Task: estimate the HSE06 hybrid DFT result for Ca3SbPO8 (R3m).
Answer: computed Eg 5.10 eV

Q: What does DFT (PBEsol) give for 2H-zinc(II) sulfide (remark: without LO-TO splitting)?
A: The maximum zone-center phonon frequency (no LO-TO splitting) is 337 cm-1.
Experimentally, ZnS (F-43m) has a highest zone-centre phonon of 276.9 cm⁻¹ (inelastic neutron scattering at room temperature).

Q: What does r2SCAN meta-GGA give for V2SrBaO6 (P-6m2) (spins ferromagnetic) (remark: doubtful)?
A: The DOS within ~0.2 eV of EF is 0.261 states/eV per atom and the degree of spin polarisation around EF is 54.86 %.

Q: What does DFT (PBEsol) give for GaAgCs2Cl6 (P4/mmm) (at 3 GPa)?
A: The V/N is 24.5 A^3/atom.

Task: estimate the PBE+D3(BJ) result for InBi3S3Se3 (R3m).
Answer: V/N 26.0 A^3/atom

Q: What does PBEsol+D3(BJ) give for HgZn2SeTe2 (I-4m2)?
A: The E_form is -0.18 eV/atom.

Task: estimate the DFT (PBE) result for BaPbF4 (R-3m) (remark: doubtful).
Answer: lowest q = 0 optical phonon frequency ν_opt (minus sign if imaginary) 19.37 cm-1

Q: What does PET-OMAD-S (machine-learned potential) give for MgNa2GeO4 (C2/m) (+1.5% biaxial strain in the (001) plane)?
A: The V/N is 10.6 A^3/atom.

Task: estimate the HSE06 hybrid DFT result for a freestanding sheet of MoWSeTe3 (remark: doubtful).
Answer: ionization potential 5.33 eV

Q: What does SevenNet-l3i5 (machine-learned potential) give for Pb2TiMnO6 (P4/mmm)?
A: The bulk elastic modulus is 155 GPa.

Q: What does DFT (PBE) give for SnPtS4 (P3m1)?
A: The hole eff. mass (directional harmonic avg.) is 1.087 m0.

Q: What does MACE-MPA-0 (machine-learned potential) give for HfTi6C7 (R-3m) (at 8 GPa)?
A: The V/N is 10.2 A^3/atom.

Q: What does DFT (PBEsol) give for Al2GaPAs2 (I-4m2) (at 2 GPa)?
A: The V/N is 21.4 A^3/atom.

Task: estimate the r2SCAN meta-GGA result for Al3GaSb2As2 (Pm) (+2% uniaxial strain along [010]).
Answer: computed Eg (direct) 0.651 eV

Task: estimate the GLLB-SC result for BaTeF6 (Fdd2) (+2% uniaxial strain along [010], other dimensions held).
Answer: computed Eg 8.31 eV

Q: What does DFT (PBE) give for ScNbN2O (Cmmm)?
A: The lowest q = 0 optical phonon frequency ν_opt (minus sign if imaginary) is 72.83 cm-1, the average high-frequency dielectric constant is 6.526 and the direction-averaged n(0) is 2.554.

Task: estimate the GW (G₀W₀@PBE) result for barium aluminum tantalate (Fm-3m).
Answer: computed Eg 5.14 eV

Task: estimate the HSE06@PBE result for Al2GaP3 (Imm2) (on the lattice of GaAl2As3).
Answer: computed Eg (direct) 2.553 eV

Q: What does r2SCAN meta-GGA give for Ru3MoZr2Si3 (Amm2) (+0.75% biaxial strain in the (001) plane)?
A: The largest Si–ligand distance in the first coordination shell is 2.800 Å and the relative change in the (001) interplanar spacing is -0.644 %.

Q: What does PBE+D3(BJ) give for AlBNP (P-6m2) (-1.5% uniaxial strain along [11-20]) (remark: doubtful: the gap is so narrow that the bands may be crossed or inverted)?
A: The computed Eg is 0.13 eV.

Task: estimate the vdW-DF-C09 result for vanadyl molybdate (Amm2) (on the lattice of NbMoO5).
Answer: magnetic moment 0.09 μB per atom

Q: What does DFT (PBEsol) give for hafnium zirconate (P21)?
A: The cell parameter a is 5.026 Å, the b-axis lattice constant is 5.047 Å, the lattice parameter c is 5.232 Å, the ρ is 8.352 g/cm3, the mean NN distance is 2.061 Å and the cell angle beta (conventional cell) is 90.00 °.

Q: What does PBE+D3(BJ) give for Cs3HI2 (P4/mmm)?
A: The V/N is 54.6 A^3/atom.

Task: estimate the r2SCAN meta-GGA result for molybdenum.
Answer: V/N 15.7 A^3/atom
As measured, it has a volume of 15.57 Å³/atom (diffraction).